First-principles data

With r²SCAN+rVV10, we obtain for tetragonal Bi2Pd a θD from elastic constants of 136.5 K. In the lab, Bi2Pd (I4/mmm) shows a Debye temperature of 138 K (tetragonal beta phase, single crystal, calorimetric, relaxation calorimetry).

Calculations on Ce3SnO8 (space group C2/m) with GGA-PBEsol yield a θD from elastic constants of 416.7 K.

Calculations on lithium bismuthate (space group R-3, No. 148) with GGA-PBE yield a θD from elastic constants of 255.8 K.

With MACE-MPA-0 (machine-learned potential), we obtain for mercury monoxide (space group P6_3mc, No. 186) a θD from elastic constants of 109.2 K.

With GFN1-xTB (tight binding), we obtain for ordered AlP0.75As0.25 (space group Amm2, No. 38) a θD from elastic constants of 436.4 K.

With r²SCAN+rVV10, we obtain for zirconium(IV) silicate (space group I-4m2, No. 119) a θD from elastic constants of 560.7 K. Measurements on ZrSiO4 (zircon, I41/amd) find a Debye temperature of 725 K (derived from elastic constants).

With GGA-PBEsol, we obtain for H3MnRb (space group Pm-3m, No. 221) a θD from elastic constants of 420.3 K.

Calculations on ordered Ge0.5Si0.5O2 (space group Cmmm, No. 65) with PW91 yield a θD from elastic constants of 887.2 K.

With GGA-PBEsol, we obtain for HfO3TeZr (space group Pmm2, No. 25) a θD from elastic constants of 256.3 K.

Calculations on chalcopyrite magnesium silicon nitride with r²SCAN yield a θD from elastic constants of 877.3 K. Experimentally, MgSiN2 (Pna21) has a Debye temperature of 900 K (polycrystal, from elastic constants).

Calculations on HgMg2S2Se (space group Cm, No. 8) with r²SCAN yield a θD from elastic constants of 231.8 K.

With optB88-vdW, we obtain for hafnium(IV) telluride (space group Pa-3, No. 205) a θD from elastic constants of 195.5 K.